First-principles data

Bi$_2$AuO$_4$I (C2/m, #12)
functional: optB86b-vdW
formation energy per atom: -0.8 eV atom⁻¹

Tl$_2$Ag$_2$HfSe$_4$ (C2/m, #12)
functional: r2SCAN+rVV10
formation energy per atom: -0.7 eV atom⁻¹

Al$_2$VO$_4$(PO$_4$) (P2$_1$2$_1$2, #18)
functional: r²SCAN
formation energy per atom: -2.8 eV atom⁻¹

Bi(HSeO$_3$)(SeO$_3$) (Cmc2$_1$, #36)
functional: r2SCAN+D4
formation energy per atom: -1.0 eV atom⁻¹

rhabdophane-type SmPO$_4$
functional: r²SCAN
formation energy per atom: -3.2 eV atom⁻¹
measured: SmPO4 (monazite, P21/c): formation enthalpy = -1966 kJ/mol (powder, 298.15 K, high temperature drop solution calorimetry)

NaAl3Ti2O9 (P-3)
functional: r²SCAN
formation energy per atom: -3.1 eV atom⁻¹

CdTa2O6 (P42/mnm)
functional: r²SCAN
formation energy per atom: -2.7 eV atom⁻¹

UWN$_2$ (Pnma, #62)
functional: r²SCAN
formation energy per atom: -1.1 eV atom⁻¹

(H$_3$O)Cl·H$_2$O (P2$_1$, #4)
functional: r2SCAN+rVV10
formation energy per atom: -1.0 eV atom⁻¹

SnI$_2$ (Pnma, #62)
functional: r2SCAN+rVV10
formation energy per atom: -0.5 eV atom⁻¹
measured: SnI2 (C2/m): formation enthalpy = -143.8 kJ/mol (298 K)

perovskite HgTiO$_3$ (R-3c, #167)
functional: r²SCAN
formation energy per atom: -2.1 eV atom⁻¹

V2O5 (Fdd2)
functional: r2SCAN+rVV10
formation energy per atom: -2.4 eV atom⁻¹
measured: V2O5 (Pmmn): formation enthalpy = -1551 kJ/mol (powder, 298 K, standard enthalpy quoted from the CRC Handbook)

BaNi$_2$Ga$_2$ (Cmcm, #63)
functional: r²SCAN
formation energy per atom: -0.4 eV atom⁻¹

NiB$_7$P$_9$ (P3m1, #156)
functional: r²SCAN
formation energy per atom: -0.4 eV atom⁻¹

NaLu(IO$_3$)$_4$ (P1, #1)
functional: PBE
formation energy per atom: -0.9 eV atom⁻¹

LaRu$_4$P$_{12}$ (Im-3, #204)
functional: PBE
formation energy per atom: -0.7 eV atom⁻¹

Bi$_2$Sc$_2$Hf$_3$S$_{12}$ (P1, #1)
functional: r2SCAN+rVV10
formation energy per atom: -1.5 eV atom⁻¹

LaNi$_2$PtB (Imma, #74)
functional: r²SCAN
formation energy per atom: -0.7 eV atom⁻¹

Ba$_2$Mn$_3$As$_4$ (Ibam, #72)
functional: r²SCAN
formation energy per atom: -0.9 eV atom⁻¹

Ag5NdPd2 (I4/mmm)
functional: r²SCAN
formation energy per atom: -0.3 eV atom⁻¹

CsLi$_2$YO$_3$ (P6$_3$mc, #186)
functional: r²SCAN
formation energy per atom: -2.4 eV atom⁻¹

LiAsO3 (P-31m)
functional: r2SCANh
formation energy per atom: -1.6 eV atom⁻¹

GdIrIn (P-62m, #189)
functional: r²SCAN
formation energy per atom: -0.8 eV atom⁻¹

Na$_2$Si$_3$TeO$_{10}$ (P-1, #2)
functional: r²SCAN
formation energy per atom: -2.3 eV atom⁻¹